Calculated properties

## RbCaF3 in Pm-3m, #221
vdW-DF-cx results
lattice parameter a: 4.460 Å
measured: a = 4.45 Å (cubic perovskite)

## double perovskite Cs2NaFeCl6 in Fm-3m
PBEsol results
lattice parameter a: 10.260 Å
measured: a = 10.34 Å (295 K, powder X-ray diffraction)

## 1T-CrTe2 in P-3m1
r²SCAN results
atomisation energy per atom: 3.03 eV atom⁻¹

## RbTiO(PO4) in Pna21
rev-vdW-DF2 results
elastic stiffness c33: 161 GPa
elastic stiffness c44: 53.5 GPa
elastic stiffness c66: 44.7 GPa

## zinc blende ZnS
PBEsol, at 300 K with vibrations, on the crystal relaxed again in that results
mean atomic volume: 19.4 A^3/atom
measured: volume = 19.09 Å³/atom (diffraction)

## epsilon-FeSi
r²SCAN results
longitudinal elastic wave velocity: 7.73 km s⁻¹
shear wave velocity: 4.61 km s⁻¹
Debye temperature θD: 684 K
measured: Debye temperature = 680 K (B20, from elastic constants)

## Cr2(SO4)3 in R-3, #148
BLYP results
spin magnetic moment of Cr: 2.39 μ_B

## chalcopyrite CdGeAs2
PBE results
enthalpy of formation: -0.10 eV atom⁻¹
measured: formation enthalpy = -64.8 kJ/mol, or -0.168 eV/atom